At the r2SCAN+rVV10 level, CuIn5S8 (space group #216) shows a D_calc of 4.86 g/cm3, an energy above the lowest-energy combination of other phases of -15 meV atom⁻¹ and a cohesive energy of 3.73 eV/atom. When Cu0.5In2.5S4 (alloy, spinel, Fd-3m) is measured, the density is 4.85 g/cm³ (X-ray density).
At the the filling of voids (a learned potential's choice of filling) level, MgNi4O8 (space group #160) (element: Li) shows an inserted Li per f.u. of 1.
At the r2SCAN+rVV10 level, Be2MgTe3 (space group #9) shows a crystal elongation from the Wulff construction of 1.05, a Wulff area ratio A_{hkl}/A_total for the dominant form of 34 % and a sphericity of the equilibrium crystal shape of 0.90.
At the r²SCAN level, the (311) face of Cu16Mg6Si7 (space group #225) shows a surface energy per unit area of 1.38 J/m².
At the r2SCAN+rVV10 level, RbAsF6 (rubidium hexafluoroarsenate) (space group #148) shows a total magnetic moment per atom of 0.00 μB per atom.
According to r2SCAN+rVV10, CuTe3ZnZr (space group #12) has a D_calc of 6.23 g/cm3, an energy above the lowest-energy combination of other phases of 166 meV atom⁻¹, a cohesive energy of 3.76 eV/atom and a DOS at the Fermi level of 0.20 per eV per atom.
At the an independent-particle absorption spectrum (r2SCAN, shifted to HSE06's gap) level, Ca2Se4Si (space group #62) (gap: HSE06, wavelength: 589, thickness: 500) shows a computed energy of the absorption threshold above the fundamental gap of 0.37 eV, a refractive index at 589 nm of 2.28 and an optical anisotropy Δn (589 nm) of 0.060.
At the HSE level, scheelite-type barium tungstate (space group #88) shows a computed minimum direct band gap of 6.35 eV.
According to r²SCAN, VCr2Si6 (space group C222) has a crystal elongation from the Wulff construction of 1.06, an equilibrium crystal shape (ECS) flatness of 1.03, a Wulff-shape surface energy Σγ_hkl A_hkl/ΣA_hkl of 2.02 J/m², a 5 nm particle formation energy of -0.119 eV/atom and a sphericity of the equilibrium crystal shape of 0.95.
At the r²SCAN level, the (113) face of Bi8Cu3Pr4 (space group #115) shows a surface energy per unit area of 0.72 J/m².
At the RPBE level, the (10-11) surface of SrZn2As2 (space group P-3m1) shows a H adsorption energy (RPBE) of 1.05 eV.
At the G0W0 from r2SCAN level, orthorhombic SrPbO3 (space group Pnma) (start: r²SCAN) shows a smallest direct energy gap from single-shot GW with r²SCAN orbitals and eigenvalues of 1.57 eV and a lowest direct bandgap relative to the fundamental bandgap (one-shot GW from r2SCAN) of 0.00 eV. When it is measured, the band gap is 1.76 eV (optical).
According to the study of doping limits (r2SCAN+rVV10, against HSE06's band edges), BiNdOS2 (space group #129) has an n-type doping limit below the CBM of -0.42 eV and a p-type doping limit relative to the valence band maximum of 0.51 eV.
At the r²SCAN level, dilute-limit Mn incorporation in C2Zr3 (space group #166) shows a manganese heat of solution of 1.41 eV, an enthalpy of solution of Mn at saturation of 1.61 eV and a Mn solute misfit volume ΔV of -4.9 Å3.
According to r²SCAN, Cu16In7O32Sb (space group #5) has a bulk modulus B of 160 GPa.
According to r²SCAN, AlFe14Ti (space group #65) has a volume per atom of 12.0 Å³ per atom.
At the r2SCAN+rVV10 level, Hg3VO2F6 (space group R-3m) (remark: the magnetic order is undecided) shows a total magnetic moment per atom of 0.08 μB per atom.
According to r2SCAN+rVV10, Hg4S5Zn (space group #160) has a volume per atom of 24.3 Å³ per atom.
At the HSE level, Cd2Ge2P3Sb (space group #5) shows a computed band gap E_g of 1.08 eV.
According to r2SCAN+rVV10, Bi2In2Se5 (space group #156) has a total magnetic moment per atom of 0.00 μB per atom.
According to derived from a search for surface states (r2SCAN), Sr2Ta2O7 (strontium pyrotantalate) (space group #63) has a surface-to-bulk band gap ratio (semilocal DFT) of 97 %.
At the r²SCAN level, Hf2Sb3Sc3 (space group #63) shows a total magnetic moment per atom of 0.00 μB per atom.
At the r2SCAN+rVV10 level, NaTe6Zr3 (space group #162) shows a shear modulus μ of 17 GPa and a Young's modulus of elasticity of 42 GPa.
At the r2SCAN, from the Fermi surface level, CoGe3Ni12 (space group #123) shows a mean free-carrier plasma frequency ω_pl of 2.24 eV.